When a neutral Si vacancy in α-cristobalite SiO2 in P41212 (24-atom cell, Si-rich) is calculated with DFT (PBE) (remark: doubtful), the ΔEf is 15.38 eV.
When Ge on the Si site in ZnSnSi2O7 in C2 (1 out of 6) is calculated with PBE+D3 (remark: doubtful: it includes the strain energy of another functional's geometry), the substitutional energy is 3.64 eV.
We ran HSE06@PBE on a two-dimensional structure of BiSb3SeSTe4 and found that its computed energy gap is 1.08 eV.
We ran vdW-DF on Bi on the Mo site in MoVS4 in P-6m2 (1 out of 4) (remark: doubtful: it includes the strain energy of another functional's geometry) and found that its substitutional energy is 6.11 eV.
We ran DFT (PBEsol) on a neutral O interstitial in alpha-ZrSi in Pnma (32-atom cell) and found that its density of electronic states g(E) within roughly 0.4 eV on either side of the Fermi level is 0.348 states/eV per atom.
We ran DFT-LDA on trinickel tetrasulfide in I41/amd and found that its density of electronic states g(E) within roughly 0.4 eV on either side of the Fermi level is 0.637 states/eV per atom.
When a sheet of W2S3Se in Cm (1 layer) is calculated with PBE+D3(BJ), the computed energy gap is 1.82 eV.
When Al on the Ge site in Ge2As2Te5 in P-3m1 (1 out of 8) is calculated with rev-vdW-DF2, the a is 4.141 Å, the unit cell dimension c is 16.62 Å, the avg. dopant–NN distance (6 neighbors) is 2.888 Å and the ΔV_atom/V_atom is -0.697 %.
When a two-dimensional structure of HfSnPt2S8 is calculated with hybrid DFT (HSE06), the computed energy gap is 1.95 eV.
We ran PBE+D3 on a neutral Rb monovacancy in ordered K0.5Rb0.5Au in Fm-3m (32-atom supercell, elemental reference states) (remark: doubtful: it includes the strain energy of another functional's geometry) and found that its ΔEf is 3.25 eV.
When a two-dimensional structure of stannous oxide in Pmn21 (4-layer slab) is calculated with hybrid DFT (HSE06), the computed Eg (direct) is 2.773 eV. Measurements on bulk SnO (P4/nmm) find a smallest direct gap of 2.5 eV.
We ran DFT (PBE) on a neutral S vacancy (site 2 of 3) in Na6S5O in P31m (36-atom cell, from the pure elements) (remark: doubtful: it includes the strain energy of another functional's geometry) and found that its ΔEf is 0.27 eV.
When CuPt-type In0.5Al0.5P is calculated with hybrid DFT (HSE06), the computed energy gap is 2.12 eV. Measurements on In0.5Al0.5P (zincblende random alloy, F-43m) find a smallest direct gap of 2.6 eV (film, low-temperature optical absorption).
We ran DFT (PBE) on Hf on the Sc site in ScSn2 in I41/amd (x_Hf = 25%) and found that its a is 4.249 Å, its unit cell dimension c is 31.42 Å, its avg. dopant–NN distance (12 neighbors) is 3.257 Å and its ΔV_atom/V_atom is -0.699 %.
We ran RPBE on the (001) surface plane of lautite (CuAsS) in Pnma (10.7 Å slab) and found that its density of electronic states g(E) within roughly 0.2 eV on either side of the Fermi level is 0.426 states/eV per atom.
We ran DFT (PBEsol) on the (101) surface of HfZr4O10 in I4/m (8.5 Å film) and found that its mean NN distance is 2.028 Å, its geometric slab thickness excluding atomic radii is 8.265 Å and its smallest interatomic separation is 1.937 Å.
When the (11-20) surface plane of SrZn2Sb2 in P-3m1 (9.0 Å slab) is calculated with DFT (r2SCAN), the VBM depth below vacuum is 3.92 eV.
We ran DFT (PBEsol) on HfPtS2Se2 in Pm and found that its electron effective mass is 0.51 m0.
When the (100) surface plane of In3P2As in Imm2 (4.2 Å slab) is calculated with DFT (PBE), the computed energy gap is 1.83 eV.
When a two-dimensional structure of γ-gallium(II) selenide in R3m (2-layer slab) is calculated with r²SCAN+D4, the hole effective mass mh* harmonically averaged over directions is 2.496 m0.
When dipotassium trisulfide in Cmc21 is calculated with HSE06+D3(BJ), the computed energy gap is 2.37 eV.
When the (11-20) surface plane of LiRh in P-6m2 (5.3 Å slab) is calculated with DFT (PBE), the computed energy gap is 0.00 eV. In experiments on bulk LiRh (P-6m2), the band gap is 0 eV (a metal, no gap).
We ran r²SCAN+rVV10 on the (010) surface of ZrP2 in Pnma (3.5 Å film) and found that its work function is 4.57 eV.
When the (001) surface plane of ordered NiGe0.5Si0.5 in P21 (9.4 Å slab) is calculated with DFT (PBE), the mean NN distance is 2.312 Å, the geometric slab thickness excluding atomic radii is 8.664 Å and the smallest interatomic separation is 2.211 Å.
When the (11-20) surface of AgCu2Sn in P-6m2 (6.1 Å film) is calculated with rev-vdW-DF2 (remark: doubtful: the cells may differ in a second way, such as a distortion that only some of them made, so their differences needn't come from the stated change), the work function is 4.54 eV.
When Au on the Zn site in kesterite-type copper zinc tin sulfide (1 out of 4) is calculated with RPBE+D3 (remark: doubtful: it includes the strain energy of another functional's geometry), the substitutional energy is 1.99 eV.
We ran DFT (PBEsol) on a neutral Si monovacancy in 2H-carborundum in P63mc (36-atom supercell, C-rich conditions) (remark: doubtful) and found that its ΔEf is 7.44 eV.
We ran DFT (r2SCAN) on Pb5Se4Te in C2/m (remark: doubtful: it includes the strain energy of another functional's geometry) and found that its heat of formation is -0.65 eV atom⁻¹.
We ran vdW-DF-C09 on cubic tantalum monocarbide and found that its density of electronic states g(E) within roughly 0.2 eV on either side of the Fermi level is 0.310 states/eV per atom and its average Fermi velocity is 9.669 10⁵ m/s.
When Ru2CuAl6 in C2/m is calculated with PET-MAD-S 1.6 (machine-learned potential), the mean atomic volume is 13.8 Å³/atom.
We ran DFT (r2SCAN) on the (11-20) surface plane of ordered PbS0.5Te0.5 in R-3m (4.4 Å slab) and found that its conduction band minimum below the vacuum level is 3.19 eV.
When ordered GeS0.5Se0.5 in P21/m is calculated with DFT (r2SCAN), the computed energy gap is 1.13 eV. Experiment gives GeS0.5Se0.5 (alloy, Pnma) a band gap of 1.38 eV (polarised absorption and photoreflectance).